Calculated properties

BaAu2SiTe3Se (P1), +0.8% uniaxial strain along [100] by evGW0@r2SCAN → calculated band gap 1.70 eV
MgAl2Se4 (I-4) by GW (G₀W₀@r2SCAN) → calculated band gap 4.44 eV
SrPb5Te6 (C2/m), at 4.5 GPa by HSE06 → calculated band gap 1.41 eV
TiVCSi (Pmm2) by PBEsol → calculated band gap 0.00 eV
Hf2Ru6B (Fm-3m) by HSE06 → calculated band gap 0.00 eV
Sc2TiZnC (P4/mmm) by HSE06 → calculated band gap 0.00 eV
MgZn3O4 (I4/mmm) by LDA → calculated band gap 1.27 eV; vs experimental value: MgZn3O4 (alloy, P63mc): band gap = 3.83 eV (film, optical absorption)
Zn4GaSn (Pmmm) by LDA → calculated band gap 0.00 eV
In3BP4 (Pmm2), on the lattice of Ga3BP4 by BEEF-vdW (remark: doubtful: the gap is so narrow that the bands may be crossed or inverted) → calculated band gap 0.11 eV
InGaS2 (R3m) by TASK → calculated band gap 2.29 eV
TaNi3Al2 (P4/mmm), on the lattice of TaIr3Al2 by r2SCAN → calculated band gap 0.00 eV
Mg2ScPd2 (C2/m), -0.8% uniaxial strain along [001] by PBEsol → calculated band gap 0.00 eV
Sr6CuN (C2/m) by r2SCAN → calculated band gap 0.00 eV
InGaAl2N4 (P-42m) by HSE06 → calculated band gap 3.13 eV
ilmenite-type CaSnO3, -2% uniaxial strain along [11-20] by CAM-B3LYP → calculated band gap 8.02 eV; vs experimental value: unstrained CaSnO3 (R-3): band gap = 4.4 eV (powder, optical absorption)
LaZn2InGe (Imm2) by PBEsol → calculated band gap 0.00 eV